Calculated properties

DFT-PBEsol run on 4H-ZnS in P63mc, started as P63mc finished: average volume per atom = 19.2 Å³/atom; vs measured: volume 19.81 Å³/atom (4-layer polytype, diffraction)
r2SCAN+D4 run on Bi2S3 in R-3m, rhombohedral finished: average volume per atom = 26.3 Å³/atom; vs measured: Bi2S3 (Pnma): volume 24.91 Å³/atom (diffraction)
PET-MAD-S 1.6 (machine-learned potential) run on KTlTe in Pnma finished: average volume per atom = 37.9 Å³/atom
PET-OMat-S (machine-learned potential) run on SnSi5C4Ge2 in P3m1, -1.2% uniaxial strain along [1-100] finished: average volume per atom = 14.5 Å³/atom